C20H24N2 (P-1): theory against experiment

### Volume
| source | value | notes |
|---|---|---|
| measured | 9.43 Å³/atom | 293 K, diffraction |
| r²SCAN+rVV10 | 8.73 Å³/atom | calculated |